Computed values

TaIr2In (P4/mmm) | PET-OMat-S (machine-learned potential) | volume 17.0 Å³/atom
chalcopyrite AgInSe<sub>2</sub> (I-42d), (110) in-plane biaxial strain of +1% | PET-OMAD-S (machine-learned potential) | volume 27.6 Å³/atom [experimental value: unstrained AgInSe2 (I-42d): volume = 27.00 Å³/atom (diffraction)]